Within HSE, the (11-20) surface of MgTi4InN2 in P-6m2 (7.6 Å film) is found to have a computed VBM–CBM gap of 0.00 eV.
Within r²SCAN, the (110) surface of Ti3GaC in C2/m (11.8 Å film) is found to have a computed VBM–CBM gap of 0.00 eV.
The (010) surface of Hg$_2$Zn$_3$Se$_3$Te$_2$ in Cm (6.3 Å thick layer) was studied in HSE, where its computed VBM–CBM gap equals 2.06 eV.
Within HSE, the (10-10) surface of La$_6$RhSn$_2$ in P-62m (7.3 Å thick layer) is found to have a computed VBM–CBM gap of 0.00 eV.
The (100) surface of α-Sr$_2$VO$_4$ (9.4 Å thick layer) was studied in HSE, where its computed VBM–CBM gap equals 0.00 eV. Experiment gives Sr2VO4 (I4/mmm) a band gap of 0.2 eV (film, optical conductivity).
Within r²SCAN, the (100) surface of HfCrSi in Pnma (13.3 Å thick layer) (remark: doubtful) is found to have a computed VBM–CBM gap of 0.00 eV.
Within r²SCAN, the (11-20) surface of CoPd4Ni3 in P3m1 (6.6 Å film) is found to have a computed VBM–CBM gap of 0.00 eV.
The (110) surface of Sc$_2$PtPd in Fm-3m (6.9 Å thick layer) was studied in MS-PBEl, where its computed VBM–CBM gap equals 0.00 eV.
Ag$_2$VPO$_6$ in C2/m was studied in PBE0, where its computed VBM–CBM gap equals 3.50 eV.
The (10-10) surface of NiCu5 in P-3m1 (8.7 Å film) was studied in HISS, where its computed VBM–CBM gap equals 0.00 eV.
Within AM05, Ta3Fe in Pm-3n is found to have a computed VBM–CBM gap of 0.00 eV.
Within PBEsol+DMFT, YRh2B2C in I4/mmm is found to have a computed VBM–CBM gap of 0.00 eV.